MgZr5Zn4 (space group P4/mmm) / PET-OMAD-S (machine-learned potential) / E_f -0.22 eV/atom
orthorhombic yttrium chromite / r2SCAN meta-GGA (remark: not the ground state) / mean atomic volume 11.0 Å^3/atom
Rb2AuCl (space group R-3m, no. 166), neutral missing chlorine atom (v_Cl), 28-atom cell / HSE06 hybrid DFT (remark: doubtful: the moment doesn't fit the electron count, so bands are partly filled on this k-mesh) / calculated maximum gap around the Fermi energy 2.378 eV / calculated E_LUMO − E_HOMO 0.000 eV / total spin magnetic moment of the cell 0.750 μ_B / maximum site-projected spin moment 0.007 μ_B
NbVO5 (space group C2/m, no. 12), molybdenum substituting for niobium (Mo_Nb), 1 in 6 / rVV10 / ΔE_sub 2.55 eV
Zr2VNi3 (space group R-3m, no. 166), neutral missing zirconium atom (Va_Zr), 24-atom cell, from the pure elements / GGA-PBEsol / formation energy 2.27 eV
NaLuO2 (space group R-3m, no. 166) / DFT-LDA (remark: doubtful: it includes the strain energy of another functional's geometry) / E_f -3.09 eV/atom
Mo3Ga2B2 (space group Immm, no. 71) / DFT-LDA (remark: doubtful: it includes the strain energy of another functional's geometry) / E_f 0.07 eV/atom
ordered GaTe0.5Se0.5 (space group C2/m, no. 12), two-dimensional (2D) nanosheet, 3 layers / DFT-LDA / CBM depth below vacuum 4.50 eV
TaCo3 (space group P63/mmc) / SOGGA11 / density of states N(E) averaged over approximately E_F ± 0.4 eV 1.106 states/eV per atom
ordered AlP0.25As0.25Sb0.5 (space group P3m1, no. 156) / PET-OMAD-S+D3(BJ) (machine-learned potential) (remark: without LO-TO splitting) / top zone-centre optical mode 421 1/cm
Ga4AsSb3 (space group P-4m2), Al substituting for Ga (next to 2 As and 2 Sb), 1 in 16 / MACE-MPA-0 (machine-learned potential) / ΔE_sub -0.13 eV
SrMg2CrN4 (space group Pmn2_1, no. 31) / r2SCAN+rVV10 (remark: doubtful) / conduction-band effective mass 2.50 m0
CuZnF5 (space group C2/c, no. 15) / r2SCAN+D4 (remark: not the ground state) / maximum site-projected spin moment 1.243 μ_B
ScBi2SbTe6 (space group Pm, no. 6), two-dimensional (2D) nanosheet, 1 layer / HSE06+D3 / calculated minimum direct energy gap 1.645 eV
PdPt2Al (space group P4/mmm) / r2SCAN meta-GGA / bulk modulus B 226 GPa
AgSbS2 (space group P2/c), (010) surface, 11.4 Å film / HSE06 hybrid DFT / calculated minimum direct energy gap 1.535 eV [experiment: bulk AgSbS2 (miargyrite, monoclinic, Cc): band gap 1.72 eV (powder, diffuse reflectance spectroscopy)]
LaPrAg2O5 (space group Cm, no. 8) / mBEEF / density of states N(E) averaged over approximately E_F ± 0.4 eV 0.446 states/eV per atom / spin polarisation near the Fermi level 52.31 % / maximum site-projected spin moment 1.622 μ_B
MgGa2Al2 (100) (space group I4/mmm, no. 139), 8.2 Å film / HISS (remark: doubtful) / density of states N(E) averaged over approximately E_F ± 0.2 eV 0.289 states/eV per atom
Co4InSe8 (space group F-43m), neutral In-on-Co antisite, 26-atom cell / DFT-LDA / density of states N(E) averaged over approximately E_F ± 0.4 eV 0.709 states/eV per atom
Pd8Si2P (space group C2/m) / r2SCAN meta-GGA / calculated E_g 0.00 eV
Ni8ZnHg5Ge2 (space group Amm2) / r2SCAN meta-GGA / avg. distance from Hg to its 12 NNs 2.800 Å
AgAl7 (space group Fm-3m, no. 225), cadmium substituting for silver (Cd_Ag), 1 in 4 / WC (remark: doubtful: it includes the strain energy of another functional's geometry) / ΔE_sub 0.33 eV
scheelite-type lithium scandium tetrafluoride, oxygen substituting for fluorine (O_F), 1 in 16 / GGA-PBEsol / total spin magnetic moment of the cell 1 μ_B / maximum site-projected spin moment 0.778 μ_B
SrPdAuAs2 (100) (space group P4/nmm, no. 129), 4.5 Å film / vdW-DF3-opt1 / calculated E_g 0.00 eV
La3Ni4Ga2 (space group C2/m, no. 12), cadmium substituting for gallium (Cd_Ga), 1 in 6 / rev-vdW-DF2 / density of states N(E) averaged over approximately E_F ± 0.4 eV 0.805 states/eV per atom
CuAg3Sn2S4Se2 (space group P1, no. 1) / PET-OMAD-S (machine-learned potential) / E_f -0.25 eV/atom
Sc2MnNiO6 (space group P21/c), (010) surface, 10.7 Å film / GGA-PBEsol (remark: not the ground state) / valence band maximum below the vacuum level 5.19 eV
La2MnPt3As4 (space group P-4m2, no. 115), neutral missing platinum atom (v_Pt) (4-fold site), 30-atom cell / GGA-PBEsol (remark: not the ground state) / density of states N(E) averaged over approximately E_F ± 0.4 eV 0.513 states/eV per atom / spin polarisation near the Fermi level -30.86 % / total spin magnetic moment of the cell 10.79 μ_B / maximum site-projected spin moment 3.392 μ_B
YScTa2O8 (space group C2, no. 5), sulfur substituting for oxygen (S_O) (site 4 of 4), 1 in 16 / HSE06 hybrid DFT / calculated maximum gap around the Fermi energy 4.301 eV / calculated E_LUMO − E_HOMO 4.301 eV
ordered BaCd0.5Zn0.5OS (space group P3m1, no. 156) / r2SCAN meta-GGA / conduction-band effective mass 0.28 m0
Heusler TiPd2Al, hafnium substituting for titanium (Hf_Ti), 1 in 8 / r2SCAN+D3(BJ)-ATM+SOC / ΔE_sub -0.22 eV
CaLa2ZrO6 (space group R3, no. 146) / r2SCAN meta-GGA / calculated maximum gap around the Fermi energy 4.959 eV / calculated E_LUMO − E_HOMO 4.959 eV